Computed values

Na2Ba3Pd (Cmmm) was studied in DFT-r2SCAN, where its formation energy equals -0.23 eV/atom.
Ba2Rh3AgBi4 (P-4m2) was studied in r2SCAN+rVV10, where its formation energy equals -0.49 eV/atom.
Within DFT-r2SCAN, Tl2InNpO6 (Fm-3m) is found to have a formation energy of -1.88 eV/atom.
Within r2SCAN+rVV10, C13H10FNO (P2_1) is found to have a formation energy of -0.17 eV/atom.
Y3Cu4As4O2 (I4/mmm) was studied in DFT-r2SCAN, where its formation energy equals -1.44 eV/atom.
LaYAu (P4/nmm) was studied in DFT-r2SCAN, where its formation energy equals -0.65 eV/atom.
Within r2SCAN+rVV10, CsRb2ZnCl5 (I4/mcm) is found to have a formation energy of -2.09 eV/atom.
LiHf2S4 (C2/m) was studied in DFT-r2SCAN, where its formation energy equals -1.77 eV/atom.
spinel Co3O4 was studied in r2SCAN+U, where its formation energy equals -1.31 eV/atom. In experiments on it, the formation enthalpy is -892 kJ/mol (298 K, thermochemical tables).
Hf2Rh3In (P4/mmm) was studied in DFT-r2SCAN, where its formation energy equals -0.83 eV/atom.
K4Cu3F10 (I4/mmm) was studied in DFT-r2SCAN, where its formation energy equals -2.44 eV/atom.
RbTl2TiBr6 (P-1) was studied in r2SCAN+U+rVV10, where its formation energy equals -1.33 eV/atom.
Na3WN3 (Cc) was studied in DFT-r2SCAN, where its formation energy equals -0.61 eV/atom. In experiments on it, the formation enthalpy is -358.7 kJ/mol (high-temperature calorimetry).
Within DFT-r2SCAN, Nb3Cl7 (Cmce) is found to have a formation energy of -1.54 eV/atom.
Li4CaCu3F12 (Im-3) was studied in r2SCAN+U, where its formation energy equals -2.75 eV/atom.
Within DFT-r2SCAN, CuCr2S4 (Pnma) is found to have a formation energy of -0.79 eV/atom.
Within DFT-r2SCAN, Ca2SnBiN (P4/mmm) is found to have a formation energy of -0.71 eV/atom.
Within r2SCAN+rVV10, La2CeAlBr3 (P4/mmm) is found to have a formation energy of -1.46 eV/atom.
Nb6NiCu (I4/mmm) was studied in DFT-r2SCAN, where its formation energy equals 0.03 eV/atom.
Within DFT-r2SCAN, ZrCu2Zn3 (P6_3/mmc) is found to have a formation energy of -0.20 eV/atom.
K2Sc2NpO6 (C2/m) was studied in DFT-r2SCAN, where its formation energy equals -3.15 eV/atom.
Within DFT-r2SCAN, SnVSe2 (P-6m2) is found to have a formation energy of -0.63 eV/atom.
Within r2SCAN+rVV10, C13H14FNO2S2Si (P-1) is found to have a formation energy of -0.14 eV/atom.
ScCo4Al (F-43m) was studied in DFT-r2SCAN, where its formation energy equals -0.26 eV/atom.
Within r2SCAN+rVV10, Tl3ZnBr5 (I4/mcm) is found to have a formation energy of -0.99 eV/atom.
ScGaI4 (C2/m) was studied in r2SCAN+rVV10, where its formation energy equals -1.02 eV/atom.
Ni6Rh2Zn (C2/m) was studied in DFT-r2SCAN, where its formation energy equals -0.06 eV/atom.
NbPd15Zn4 (P4/mmm) was studied in DFT-r2SCAN, where its formation energy equals -0.36 eV/atom.
Sr5Ca6La (Immm) was studied in DFT-r2SCAN, where its formation energy equals 0.04 eV/atom.
ZrP2S6 (Fdd2) was studied in r2SCAN+rVV10, where its formation energy equals -0.78 eV/atom.
Within r2SCAN+rVV10, SiOCl2 (P-1) is found to have a formation energy of -2.05 eV/atom.
CS2 (Cmce) was studied in r2SCAN+rVV10, where its formation energy equals 0.31 eV/atom.